Calculated properties

When the Sn_Ga defect (site 3 of 3) in ordered Ga₁.₅Al₀.₅O₃ [R3] (8.33% Sn) is calculated with PBE+D3, the theoretical largest gap near E_F is 2.526 eV and the theoretical energy gap between occupied and unoccupied states is 0.000 eV. As measured, Ga1.5Al0.5O3 (alloy, monoclinic beta, C2/m) has a band gap of 5.15 eV (film, XPS energy loss onset). When Si₁₁Sn [P4̄m2] is calculated with hybrid DFT (HSE06), the theoretical largest gap near E_F is 0.860 eV and the theoretical energy gap between occupied and unoccupied states is 0.860 eV. We ran AM05 on the Fᵢ[0] defect in Al₂InN₃ [P3m1] (36-atom cell) and found that its theoretical largest gap near E_F is 1.550 eV and its theoretical energy gap between occupied and unoccupied states is 0.000 eV. When the As_Ga[0] defect (site 1 of 3) in AlAs₆Ga₅ [R3] (24-atom cell) is calculated with r2SCAN+rVV10, the theoretical largest gap near E_F is 0.222 eV and the theoretical energy gap between occupied and unoccupied states is 0.097 eV. We ran hybrid DFT (HSE06) on the v_C[0] defect (4-fold site) in Al₆C₃N₂ [R3̄m] (33-atom cell) (remark: doubtful) and found that its theoretical largest gap near E_F is 1.306 eV and its total magnetization of the cell is 0.000 μ_B. When the In_Si defect in ordered Ge₀.₅Si₀.₅O₂ [Cmmm] (1 in 4) is calculated with PW91, the theoretical largest gap near E_F is 2.422 eV and the theoretical energy gap between occupied and unoccupied states is 0.000 eV. When the As_Se defect in Hf₂S₄Se₂Zr [C2/m] (25% As) is calculated with revTPSS, the theoretical largest gap near E_F is 0.302 eV and the theoretical energy gap between occupied and unoccupied states is 0.000 eV. When the Br_Te defect (site 1 of 3) in ordered Sb₂Se₁.₅Te₁.₅ [Pm] (1 in 12) is calculated with r2SCAN+D3(BJ), the theoretical largest gap near E_F is 0.219 eV and the theoretical energy gap between occupied and unoccupied states is 0.000 eV. In the lab, undoped Sb2Se1.5Te1.5 (alloy) shows an optical gap of 0.09 eV (optical properties). When the Ge_Al defect (3-fold site) in Al₂CS [R3m] (12.5% Ge) is calculated with DFT (LDA), the theoretical largest gap near E_F is 0.547 eV and the theoretical energy gap between occupied and unoccupied states is 0.000 eV. When the v_Sb[0] defect in ordered AlSb₀.₂₅As₀.₇₅ [P4̄3m] (32-atom cell) is calculated with DFT (PBE), the theoretical largest gap near E_F is 0.803 eV and the theoretical energy gap between occupied and unoccupied states is 0.000 eV. We ran hybrid DFT (HSE06) on a two-dimensional structure of BiSbSnTe₄ and found that its theoretical largest gap near E_F is 0.930 eV and its theoretical energy gap between occupied and unoccupied states is 0.930 eV. We ran DFT (PBE) on Si substituting for B (site 1 of 3) in Al2B3N5 [R3m] (1 in 12) and found that its theoretical largest gap near E_F is 2.719 eV and its theoretical energy gap between occupied and unoccupied states is 0.000 eV. When the v_Al[0] defect (4-fold site) in sillimanite (Al₂O₅Si) (32-atom cell) is calculated with HSE06@PBE, the theoretical largest gap near E_F is 4.345 eV, the theoretical energy gap between occupied and unoccupied states is 1.657 eV, the total magnetization of the cell is 2.999 μ_B and the maximum spin magnetic moment on a single atom is 0.469 μ_B. When undoped Al2O5Si (Pnma) is measured, the band gap is 9.1 eV (single crystal, XPS valence edge plus core-level electron energy loss onset). When the v_As[0] defect in cristobalite-type boron arsenate [I4̄] (30-atom cell) is calculated with revTPSS, the theoretical largest gap near E_F is 2.708 eV and the theoretical energy gap between occupied and unoccupied states is 0.000 eV. We ran HSE06@PBE on a neutral S-on-Te antisite in a sheet of WSTe (36-atom cell) and found that its theoretical largest gap near E_F is 1.691 eV and its theoretical energy gap between occupied and unoccupied states is 1.691 eV. When the Pb_Si defect (site 3 of 3) in C₅GeSi₆ [P31m] (1 in 18) is calculated with r2SCAN+D3(BJ), the theoretical largest gap near E_F is 1.541 eV and the theoretical energy gap between occupied and unoccupied states is 1.541 eV. When the Pb_Ca defect in NaCl-type calcium selenide (1 in 16) is calculated with mBJ, the theoretical largest gap near E_F is 2.906 eV and the theoretical energy gap between occupied and unoccupied states is 2.906 eV. Experimentally, undoped CaSe (NaCl type, Fm-3m) has a band gap of 3.85 eV (single crystal, 2 K, indirect, X conduction band to Gamma valence band). We ran DFT (PBEsol) on a neutral Al-on-Ga antisite in AlInGa2P4 [I-42m] (32-atom cell) and found that its theoretical largest gap near E_F is 1.443 eV and its theoretical energy gap between occupied and unoccupied states is 1.443 eV. When the Mg_Li defect (site 1 of 2) in ordered LiTa₀.₅Nb₀.₅O₃ [R3] (1 in 8) is calculated with PBE+U, the theoretical largest gap near E_F is 3.173 eV and the theoretical energy gap between occupied and unoccupied states is 0.000 eV. We ran hybrid DFT (HSE06) on AlBNP [P-6m2] and found that its theoretical largest gap near E_F is 0.456 eV and its theoretical energy gap between occupied and unoccupied states is 0.456 eV. When the As_Al[0] defect (next to 1 As and 3 P) in ordered AlP₀.₅As₀.₅ [R3m] (28-atom cell) is calculated with HSE06+D3(BJ), the theoretical largest gap near E_F is 1.031 eV and the theoretical energy gap between occupied and unoccupied states is 1.031 eV. When the v_S[0] defect (next to 2 Mg and 4 Pb) in ordered MgPbS₀.₅Se₁.₅ [P1] (32-atom cell) is calculated with DFT (LDA), the theoretical largest gap near E_F is 0.498 eV and the theoretical energy gap between occupied and unoccupied states is 0.498 eV. When the Si_Ca defect in fluorite calcium fluoride (1 in 8) is calculated with HSEsol, the theoretical largest gap near E_F is 6.042 eV and the theoretical energy gap between occupied and unoccupied states is 6.042 eV. Experimentally, undoped CaF2 (Fm-3m) has a band gap of 11.8 eV. We ran hybrid DFT (HSE06) on ordered Ge₀.₂₅Si₀.₇₅ [P3m1] and found that its theoretical largest gap near E_F is 0.959 eV and its theoretical energy gap between occupied and unoccupied states is 0.959 eV. When Ba₃O₉SrTa₂ [P3̄m1] is calculated with DFT (LDA), the theoretical largest gap near E_F is 3.423 eV and the theoretical energy gap between occupied and unoccupied states is 3.423 eV. When the P_C defect in 3C-silicon carbide [F4̄3m] (1 in 16) is calculated with hybrid DFT (HSE06), the theoretical largest gap near E_F is 1.468 eV and the theoretical energy gap between occupied and unoccupied states is 0.000 eV. Measurements on undoped SiC (β (cubic, diamond-type), F-43m) find a band gap of 2.2 eV. When K4Ta2Sb2O11N [P4mm] (middle pair) is calculated with DFT (LDA), the theoretical largest gap near E_F is 1.294 eV and the theoretical energy gap between occupied and unoccupied states is 0.348 eV. We ran PBE+D3 on ordered Na₀.₅Li₀.₅GeSiN₃ [Cm] and found that its theoretical largest gap near E_F is 3.421 eV and its theoretical energy gap between occupied and unoccupied states is 3.421 eV. When ordered LiBr₀.₅Cl₀.₅ [Imma] is calculated with DFT (PBEsol), the theoretical largest gap near E_F is 5.190 eV and the theoretical energy gap between occupied and unoccupied states is 5.190 eV. When ordered Sn₁.₅Ge₁.₅N₄ [P6̄] is calculated with DFT (PBEsol), the theoretical largest gap near E_F is 0.749 eV and the theoretical energy gap between occupied and unoccupied states is 0.749 eV. We ran PBE0 on the As_S defect in potassium sulphide (K₂S) [Fm3̄m] (1 in 8) (remark: doubtful) and found that its theoretical largest gap near E_F is 1.955 eV. When zinc gallium selenide (ZnGa₂Se₄) [I4̄] (under +3% of biaxial strain in the (001) plane) is calculated with DFT (r2SCAN), the theoretical largest gap near E_F is 1.701 eV and the theoretical energy gap between occupied and unoccupied states is 1.701 eV. Experiment gives unstrained ZnGa2Se4 (defect chalcopyrite, I-4) a band gap of 2.2 eV (298 K, approximate).